Computed values

At the vdW-DF-C09 level, SnSe [Cmcm] (remark: doubtful) shows a hole mass (harmonic mean over directions) of 0.142 m_e. When SnSe (orthorhombic Pnma (layered, black-phosphorus-like)) is measured, the hole mass is 0.2 m_e (Shubnikov-de Haas oscillations).
According to GGA-PBEsol, ordered Ba0.5Sr0.5ZrO3 [Amm2] (+0.5% (001) biaxial strain) (remark: doubtful) has a hole mass (harmonic mean over directions) of 1.256 m_e.
At the r²SCAN level, a 2D sheet of GeSe shows a hole mass (harmonic mean over directions) of 0.185 m_e.
At the r²SCAN level, B-Ta2O5 (+2.25% (010) biaxial strain) shows a hole mass (harmonic mean over directions) of 2.488 m_e and a mean in-plane stress, positive in tension of 6.231 GPa.
According to GGA-PBEsol, SnTiO4 [Pnc2] (uniaxially strained by -2.4% along [010]) has a hole mass (harmonic mean over directions) of 1.575 m_e, an energy relative to the unstrained cell of 2.981 meV/atom and a uniaxial stress, positive in tension of -3.398 GPa.
According to GGA-PBE, ordered CuGa0.5Al0.5O2 [P2/m] (remark: doubtful) has a hole mass (harmonic mean over directions) of 1.125 m_e.
According to GGA-PBEsol, ordered Sn0.2Si0.8C [R3m] (+1.5% biaxial strain in (10-10), no Poisson relaxation) has a hole mass (harmonic mean over directions) of 0.586 m_e, an energy relative to the unstrained cell of 7.893 meV/atom and a mean in-plane stress, positive in tension of 7.266 GPa.
According to GGA-PBEsol, InScSiGeO7 [P1] (+2.4% (001) biaxial strain) (remark: doubtful) has a hole mass (harmonic mean over directions) of 2.175 m_e.
According to GGA-PBEsol, ordered Sc0.5In0.5N [Pmmm] (remark: doubtful) has a hole mass (harmonic mean over directions) of 0.452 m_e.
According to GGA-PBEsol, a 2D sheet of BiSbSeTe2 (uniaxially strained by -1.5% along a shortest lattice vector) (remark: doubtful) has a hole mass (harmonic mean over directions) of 0.317 m_e.
According to r2SCAN+rVV10, ordered GeS0.25Se0.5Te0.25 [Pm] (-1% (001) biaxial strain) has a hole mass (harmonic mean over directions) of 0.254 m_e.
At the RPBE level, Ti2ZrSnO8 [Pmm2] shows a hole mass (harmonic mean over directions) of 1.182 m_e.
At the r2SCAN+D3(BJ) level, ordered ZnSi0.25Ge0.75N2 [P1] shows a hole mass (harmonic mean over directions) of 1.243 m_e.
According to GGA-PBEsol, SnSi4Ge5 [I-4] (-1% uniaxial strain along [100]) has a hole mass (harmonic mean over directions) of 0.126 m_e, an energy relative to the unstrained cell of 0.769 meV/atom and a uniaxial stress, positive in tension of -1.053 GPa.
According to LDA, BiRb3 [Fm-3m] (pressurized to 2 GPa) has a hole mass (harmonic mean over directions) of 0.597 m_e.
According to RPBE, Ga2InP2As [P3m1] has a hole mass (harmonic mean over directions) of 0.150 m_e.
According to GGA-PBEsol, MgSrSeTe [R3m] has a hole mass (harmonic mean over directions) of 0.400 m_e.
According to r²SCAN, SnTiBa2O6 [P4/mmm] (uniaxially strained by +2.4% along [001]) (remark: doubtful) has a hole mass (harmonic mean over directions) of 1.162 m_e.
According to LDA, ordered In0.25Ga0.25Al0.5P [Cm] (-4.5% (001) biaxial strain) has a hole mass (harmonic mean over directions) of 0.272 m_e.
According to r2SCAN+rVV10, ordered MgSn0.5Ge0.5O3 [R3] (+2% [11-20] uniaxial strain, lateral dimensions fixed) (remark: doubtful) has a hole mass (harmonic mean over directions) of 1.932 m_e.
According to GGA-PBEsol, In2BiLaO6 [P-3m1] (-0.8% (0001) biaxial strain) has a hole mass (harmonic mean over directions) of 1.920 m_e, an energy relative to the unstrained cell of 1.199 meV/atom and a mean in-plane stress, positive in tension of -1.506 GPa.
According to GGA-PBE, VTaO5 [P21/m] has a hole mass (harmonic mean over directions) of 2.504 m_e.
At the GGA-PBE level, BiNaO2 [C2/c] (uniaxially strained by +0.75% along [001]) shows a hole mass (harmonic mean over directions) of 0.673 m_e, an energy relative to the unstrained cell of 0.288 meV/atom and a uniaxial stress, positive in tension of 0.886 GPa.
According to GGA-PBEsol, ScYO3 [R32] (remark: doubtful) has a hole mass (harmonic mean over directions) of 1.870 m_e.
At the PBE+D3 level, Zn3SeTe2 [P3m1] shows a hole mass (harmonic mean over directions) of 0.178 m_e, a shear modulus (Hill average) of 23.53 GPa, a Young's modulus (Hill average) of 61.26 GPa, an elastic constant C11 of 88.38 GPa and an elastic constant C12 of 33.87 GPa.
According to LDA, Al2B3N3P2 [Cm] (pressurized to 5 GPa) has a hole mass (harmonic mean over directions) of 0.450 m_e.
According to r²SCAN, paratellurite (TeO2) (uniaxially strained by -2.4% along [110]) has a hole mass (harmonic mean over directions) of 1.843 m_e, an energy relative to the unstrained cell of 3.464 meV/atom and a uniaxial stress, positive in tension of -2.843 GPa.
At the GGA-PBE level, ordered Ga0.75Al0.125In0.125P [Pm] (uniaxially strained by -1.6% along [010]) shows a hole mass (harmonic mean over directions) of 0.234 m_e, an energy relative to the unstrained cell of 2.251 meV/atom and a uniaxial stress, positive in tension of -2.020 GPa.
According to AM05, B3PAsSb [P3m1] has a hole mass (harmonic mean over directions) of 0.262 m_e.
According to GGA-PBE, HfAl2BaO6 [R32] has a hole mass (harmonic mean over directions) of 1.072 m_e.
At the PBE+D3(BJ) level, ordered W0.25Mo0.75S2 [Pmm2] (+2% (010) biaxial strain) shows a hole mass (harmonic mean over directions) of 0.627 m_e, an energy relative to the unstrained cell of 11.93 meV/atom and a mean in-plane stress, positive in tension of 5.446 GPa.
According to GGA-PBE, ordered Ga0.5Al1.5NP [Pm] has a hole mass (harmonic mean over directions) of 0.437 m_e, a shear modulus (Hill average) of 66.61 GPa, a Young's modulus (Hill average) of 168.5 GPa, a Poisson's ratio (Hill average) of 0.265 and a Vickers hardness (empirical estimate) of 10.06 GPa.